Task: estimate the PBE result for ZrTaN2 in P-6m2 (-2.25% uniaxial strain along [11-20]).
Answer: density of states within about 0.2 eV of the Fermi energy 0.347 states/eV per atom, mean carrier speed at the Fermi energy 4.513 10⁵ m/s, energy relative to the unstrained structure 8.356 meV per atom and σ (uniaxial, tension positive) -10.81 GPa

Task: estimate the rev-vdW-DF2 result for ZrAlInC in P-6m2, no. 187.
Answer: density of states within about 0.2 eV of the Fermi energy 0.540 states/eV per atom

Q: What does PBEsol give for Al2RuFeO6 in R3, no. 146 ((0001)-plane biaxial strain: +2.25%, cell clamped out of plane) (remark: doubtful)?
A: The density of states within about 0.2 eV of the Fermi energy is 0.800 states/eV per atom, the spin polarization near the Fermi level is -0.84 %, the largest single-site spin moment (m_max) is 3.560 μ_B, the energy relative to the unstrained structure is 14.25 meV per atom and the mean in-plane stress σ_∥ (positive = tensile) is 10.88 GPa.

Task: estimate the PBEsol result for W3GeSi5 in Cm (+1.5% shear strain between [001] and [010]) (remark: doubtful).
Answer: density of states within about 0.2 eV of the Fermi energy 0.119 states/eV per atom

Q: What does r2SCAN give for Ag2In in P63/mmc, no. 194?
A: The density of states within about 0.2 eV of the Fermi energy is 0.227 states/eV per atom.

Task: estimate the rSCAN result for Mg3ZnSe4 in Pm-3m, no. 221 (remark: doubtful).
Answer: density of states within about 0.2 eV of the Fermi energy 0.023 states/eV per atom

Task: estimate the revPBE result for GaNi2Al in Fm-3m, no. 225.
Answer: density of states within about 0.2 eV of the Fermi energy 0.443 states/eV per atom and mean carrier speed at the Fermi energy 6.974 10⁵ m/s

Q: What does AM05 give for Hf2WMoN4 in C2/m, no. 12 (under 3 GPa)?
A: The density of states within about 0.2 eV of the Fermi energy is 0.245 states/eV per atom.

Task: estimate the PBEsol result for cubic Laves phase ZrV2 ((001)-plane biaxial strain: -3.6%, cell clamped out of plane).
Answer: density of states within about 0.2 eV of the Fermi energy 1.561 states/eV per atom, energy relative to the unstrained structure 43.91 meV per atom and mean in-plane stress σ_∥ (positive = tensile) -13.50 GPa

Task: estimate the PBEsol result for MnS in P4/nmm (at 2 GPa) (remark: doubtful).
Answer: density of states within about 0.2 eV of the Fermi energy 0.696 states/eV per atom

Q: What does PW91 give for ZrWC2 in P-6m2, no. 187 (+2.4% axial strain in the [1-100] direction)?
A: The density of states within about 0.2 eV of the Fermi energy is 0.638 states/eV per atom and the mean carrier speed at the Fermi energy is 3.033 10⁵ m/s.

Q: What does r2SCAN give for Ru3Ir in P-3m1 (+2% biaxial strain in the (11-20) plane)?
A: The density of states within about 0.2 eV of the Fermi energy is 0.858 states/eV per atom, the energy relative to the unstrained structure is 23.73 meV per atom and the mean in-plane stress σ_∥ (positive = tensile) is 13.57 GPa.

Q: What does revTPSS give for RuPb2 in P42/mnm (remark: doubtful)?
A: The density of states within about 0.2 eV of the Fermi energy is 0.364 states/eV per atom.

Task: estimate the r2SCAN+D4 result for LiCaGa in P-6m2, no. 187 ((0001)-plane biaxial strain: -2.4%) (remark: doubtful).
Answer: density of states within about 0.2 eV of the Fermi energy 0.855 states/eV per atom

Q: What does GFN1-xTB (tight binding) give for Ge5Si3C2 in R3m, no. 160 ((0001)-plane biaxial strain: +3%, cell clamped out of plane)?
A: The density of states within about 0.2 eV of the Fermi energy is 0.093 states/eV per atom.

Q: What does r2SCAN+rVV10 give for MoSn2Se6 in C2/m, no. 12?
A: The density of states within about 0.2 eV of the Fermi energy is 0.282 states/eV per atom, the spin polarization near the Fermi level is 31.30 % and the largest single-site spin moment (m_max) is 1.384 μ_B.

Task: estimate the r2SCAN result for Mg3CuS4 in P-6m2, no. 187.
Answer: density of states within about 0.2 eV of the Fermi energy 0.139 states/eV per atom, spin polarization near the Fermi level -93.76 % and largest single-site spin moment (m_max) 0.426 μ_B

Q: What does PBEsol give for Ni2Pt in Immm?
A: The density of states within about 0.2 eV of the Fermi energy is 1.497 states/eV per atom, the mean carrier speed at the Fermi energy is 2.662 10⁵ m/s, the spin polarization near the Fermi level is -68.20 %, the largest single-site spin moment (m_max) is 0.677 μ_B, the orientationally averaged unscreened plasma frequency is 6.287 eV and the direction-averaged resistivity scaling figure of merit (ρ_0λ) is 5.155 10⁻¹⁶ Ω m².

Task: estimate the SCAN result for Ca2NbSnO6 in I4/m, no. 87 (under 7.5 GPa).
Answer: density of states within about 0.2 eV of the Fermi energy 0.771 states/eV per atom

Q: What does PBE+D3(BJ) give for InTe in Fm-3m (-3.6% biaxial strain in the (001) plane, other dimensions held)?
A: The density of states within about 0.2 eV of the Fermi energy is 0.404 states/eV per atom, the mean carrier speed at the Fermi energy is 10.61 10⁵ m/s, the energy relative to the unstrained structure is 33.53 meV per atom and the mean in-plane stress σ_∥ (positive = tensile) is -5.410 GPa.

Task: estimate the PBEsol result for FePd in Pm-3m, no. 221 (remark: not the ground state).
Answer: density of states within about 0.2 eV of the Fermi energy 1.457 states/eV per atom, mean carrier speed at the Fermi energy 2.797 10⁵ m/s, spin polarization near the Fermi level -84.25 %, largest single-site spin moment (m_max) 3.039 μ_B and energy difference ΔE with respect to the P63/mmc phase 67.67 meV per atom
As measured, FePd (P4/mmm) has an ordered moment of 3.01 μB (powder, for Fe, neutron diffraction at room temperature).

Task: estimate the PBEsol result for CsRbFe4As4 in C2/m, no. 12 (spin polarization neglected).
Answer: density of states within about 0.2 eV of the Fermi energy 1.102 states/eV per atom and ΔE relative to the FM-initialized calculation 37.71 meV per Fe atom

Q: What does LDA give for GeScGaTe4 in R3m (on the lattice of GeScSbTe4)?
A: The density of states within about 0.2 eV of the Fermi energy is 0.429 states/eV per atom.

Task: estimate the LDA (VWN) result for Nb2CAs MAX phase ((0001)-plane biaxial strain: -0.75%).
Answer: density of states within about 0.2 eV of the Fermi energy 0.370 states/eV per atom